| Compound | Symmetry | Case | Method | Remark | Result | measured |
|---|---|---|---|---|---|---|
| Ca2V2O7 | P-1 | +3% uniaxial strain along [010] | DFT (r2SCAN) | - | cell parameter a 6.646 Å; unit cell dimension b 7.153 Å; unit cell dimension c 7.001 Å; ρ 3.308 g/cm3; nearest-neighbor distance averaged over all atoms 1.827 Å; minimum distance from V to its nearest neighbors 1.664 Å | Ca2V2O7 (P-1): a = 6.668, b = 6.923, c = 7.018 Å (powder XRD, on the paper's own axes) |
| Co2GaAl | P4/mmm | - | DFT (LDA) | - | average volume per atom 11 Å3/atom | - |
| BaCaZn2Ge2 | P-3m1 | - | DFT (PBEsol) | - | formation energy from the elements -0.5 eV per atom | - |
| Cs3RbPd2Te4 | C2 | - | DFT (PBEsol) | doubtful | average ε∞ 7.534; directionally averaged long-wavelength refractive index 2.745 | - |
| PdNi3Si4 | Amm2 | +1% isotropic strain within the (100) plane | SevenNet-0 (machine-learned potential) | - | strain energy 0.942 meV/atom; average of the two in-plane principal stresses (tension taken as positive) 1.169 GPa | - |
| InGa2AlO6 | P1 | - | DFT (PBEsol) | - | incompressibility 182 GPa | - |
| La4Ag3Zn | P4/mmm | at 8 GPa | DFT (PBEsol) | - | average volume per atom 23 Å3/atom | - |
| SrAg2Ga2 | I4/mmm | - | DFT (r2SCAN) | without LO-TO splitting | highest optical phonon frequency at Γ 195 cm^-1 | - |
| BaCaCO3F2 | P63/mmc | - | DFT (PBEsol) | - | average volume per atom 13 Å3/atom | - |
| rock-salt cadmium(II) oxide | - | - | DFT (r2SCAN) | - | cell parameter a 4.706 Å; ρ 8.184 g/cm3; nearest-neighbor distance averaged over all atoms 2.353 Å; minimum distance from Cd to its nearest neighbors 2.353 Å; largest Cd–ligand distance in the first coordination shell 2.353 Å | a = 4.698 Å (cubic), density = 8150 kg/m³, or 8.15 g/cm³ (cubic, 298 K) |
| InPtPd2 | P4/mmm | - | DFT (r2SCAN) | - | formation energy from the elements -0.5 eV per atom | - |
| antiperovskite La3AlC | - | at the lattice parameters of La3AlO | hybrid DFT (HSE06) | - | theoretical E_gap 0.0 eV | - |
| RbK4CuO2S | P4/mmm | - | evGW0@r2SCAN | - | theoretical E_gap 3.0 eV | - |
| MgAl2Si2 | P-3m1 | - | LAK | - | D(E) averaged from about 0.2 eV below to about 0.2 eV above EF 0.073 states/eV per atom | - |
| BaSnTe2 | R-3m | - | DFT (LDA) | - | electron effective mass m* 0.19 mₑ | - |
| CrAl2ScN | P4/mmm | - | DFT (PBEsol) | - | ρ 4.022 g/cm3; nearest-neighbor distance averaged over all atoms 2.175 Å; cell parameter a 4.235 Å; unit cell dimension c 3.796 Å; Al-site bond length averaged over the 2 nearest neighbours 2.118 Å | - |